{"compound": "CdZnSr4As4", "space_group": "Cm, monoclinic", "method": "PBEsol", "lowest q = 0 optical phonon frequency ν_opt (minus sign if imaginary) [1/cm]": 70.97}
{"compound": "InLiS2", "space_group": "Pmn2_1, orthorhombic", "method": "r²SCAN+D3(BJ)-ATM", "cell volume per atom [Å^3/atom]": 22.6, "expt.": "InLiS2 (Pna21): volume 22.43 Å³/atom (diffraction)"}
{"compound": "AlInCu2O4", "space_group": "P2/m, monoclinic", "method": "BLYP", "remark": "doubtful: it includes the strain energy of another functional's geometry", "formation energy [eV atom⁻¹]": -1.64}
{"compound": "NiRuBaAs2", "space_group": "I-4m2, tetragonal", "method": "HSEsol+SOC", "electronic density of states near the Fermi level (within about 0.2 eV) [states/eV per atom]": 0.445}
{"compound": "MgGa2Te4", "space_group": "P-42m", "method": "DD-r²SCANH", "calculated electronic band gap [eV]": 1.68}
{"compound": "Ta3S2", "space_group": "I4/mmm, tetragonal", "method": "WC", "electronic density of states near the Fermi level (within about 0.2 eV) [states/eV per atom]": 0.457}
{"compound": "Sn2CuNiCo", "space_group": "P3m1, trigonal", "system": "+1% biaxial strain in the (11-20) plane", "method": "CHGNet 0.3.0 (machine-learned potential)", "remark": "without LO-TO splitting", "maximum zone-center phonon frequency (no LO-TO splitting) [1/cm]": 205}
{"compound": "orthorhombic PdSi", "system": "-1.2% uniaxial strain along [001]", "method": "HSE06", "electronic density of states near the Fermi level (within about 0.2 eV) [states/eV per atom]": 0.192, "strain-induced change in total energy [meV/atom]": 0.769, "uniaxial stress (tension positive) [GPa]": -1.544}